{"formula": "chalcopyrite copper gallium diselenide", "xc": "PBE0", "computed maximum bandgap in the neighbourhood of the Fermi energy [eV]": 2.223, "computed energy of the lowest unoccupied state relative to the highest occupied state [eV]": 2.223, "observed": "band gap 1.68 eV (chalcopyrite)"}
{"formula": "CdZn2S3", "sg": "P3m1, trigonal", "xc": "PBE0@PBE", "computed maximum bandgap in the neighbourhood of the Fermi energy [eV]": 3.126, "computed energy of the lowest unoccupied state relative to the highest occupied state [eV]": 3.126}
{"formula": "ordered In0.5Ga0.5N", "sg": "R3m, rhombohedral", "case": "point defect V_N^{×} (next to 3 Ga and 1 In), supercell of 28 atoms", "xc": "r²SCAN", "computed maximum bandgap in the neighbourhood of the Fermi energy [eV]": 1.690, "computed energy of the lowest unoccupied state relative to the highest occupied state [eV]": 0.000, "observed": "In0.5Ga0.5N (alloy, wurtzite, P63mc): band gap 1.75 eV (film, 295 K, optical absorption)"}
{"formula": "ordered Sc0.5Ga0.5N", "sg": "R-3m, rhombohedral", "case": "point defect Si_N, 1 out of 14", "xc": "HSE", "computed maximum bandgap in the neighbourhood of the Fermi energy [eV]": 0.828, "computed energy of the lowest unoccupied state relative to the highest occupied state [eV]": 0.000}
{"formula": "ordered ZnS0.5Se0.5", "sg": "P3m1, trigonal", "case": "point defect Cd_Zn (next to 1 S and 3 Se), 1 out of 18", "xc": "GGA-PBEsol", "computed maximum bandgap in the neighbourhood of the Fermi energy [eV]": 1.353, "computed energy of the lowest unoccupied state relative to the highest occupied state [eV]": 1.353}
{"formula": "Sc3InAl2N6", "sg": "P4mm, tetragonal", "case": "point defect Al_In^{×}, supercell of 48 atoms", "xc": "GGA-PBE", "computed maximum bandgap in the neighbourhood of the Fermi energy [eV]": 0.325, "computed energy of the lowest unoccupied state relative to the highest occupied state [eV]": 0.325}
{"formula": "Al4N3P", "sg": "Pm, monoclinic", "case": "(001) biaxial strain ε∥ = +1.5%, ordered-cell indexing", "xc": "MS2", "computed maximum bandgap in the neighbourhood of the Fermi energy [eV]": 0.917, "computed energy of the lowest unoccupied state relative to the highest occupied state [eV]": 0.917}
{"formula": "Ge5HfN8", "sg": "Pm, monoclinic", "case": "point defect C_N (site 1 of 8), 1 out of 16", "xc": "HSE06@PBE", "computed maximum bandgap in the neighbourhood of the Fermi energy [eV]": 2.020, "computed energy of the lowest unoccupied state relative to the highest occupied state [eV]": 2.020, "total spin magnetic moment of the cell [μB]": 1, "largest atomic spin magnetic moment [μB]": 0.252}
{"formula": "Sc4AlInN6", "sg": "C2, monoclinic", "case": "point defect Si_N (site 1 of 3), 1 out of 24", "xc": "GGA-PBE", "computed maximum bandgap in the neighbourhood of the Fermi energy [eV]": 0.258, "computed energy of the lowest unoccupied state relative to the highest occupied state [eV]": 0.000}
{"formula": "chalcopyrite AgAlS2", "sg": "I-42d", "case": "Cu substituting for Ag, 1 in 8", "xc": "PBE0", "computed maximum bandgap in the neighbourhood of the Fermi energy [eV]": 3.760, "computed energy of the lowest unoccupied state relative to the highest occupied state [eV]": 3.760, "observed": "undoped AgAlS2 (I-42d): band gap 3.13 eV (single crystal, room-temperature gap)"}
{"formula": "InAl2N3", "sg": "Cmc2_1, orthorhombic", "xc": "RPBE", "computed maximum bandgap in the neighbourhood of the Fermi energy [eV]": 2.353, "computed energy of the lowest unoccupied state relative to the highest occupied state [eV]": 2.353}
{"formula": "wurtzite AlN", "sg": "P63mc", "case": "neutral Li interstitial, 36-atom cell", "xc": "LAK", "computed maximum bandgap in the neighbourhood of the Fermi energy [eV]": 5.103, "computed energy of the lowest unoccupied state relative to the highest occupied state [eV]": 0.000, "observed": "undoped AlN (wurtzite, P63mc): band gap 6.02 eV (298 K)"}
{"formula": "Al3P2As", "sg": "P3m1, trigonal", "case": "point defect Se_P (site 4 of 4), 1 out of 16", "xc": "GGA-PBE", "computed maximum bandgap in the neighbourhood of the Fermi energy [eV]": 1.201, "computed energy of the lowest unoccupied state relative to the highest occupied state [eV]": 0.000}
{"formula": "ordered Zr0.25Ti0.75O2", "sg": "Cmmm, orthorhombic", "case": "point defect V_Ti^{×} (site 2 of 2), supercell of 24 atoms", "xc": "GGA-PBEsol", "computed maximum bandgap in the neighbourhood of the Fermi energy [eV]": 2.118, "computed energy of the lowest unoccupied state relative to the highest occupied state [eV]": 0.000}
{"formula": "LaYNb2O8", "sg": "C2, monoclinic", "xc": "HSE06@PBE", "computed maximum bandgap in the neighbourhood of the Fermi energy [eV]": 5.715, "computed energy of the lowest unoccupied state relative to the highest occupied state [eV]": 5.715}
{"formula": "MoSeTe", "sg": "P-6m2, hexagonal", "xc": "HSE", "computed maximum bandgap in the neighbourhood of the Fermi energy [eV]": 0.992, "computed energy of the lowest unoccupied state relative to the highest occupied state [eV]": 0.992}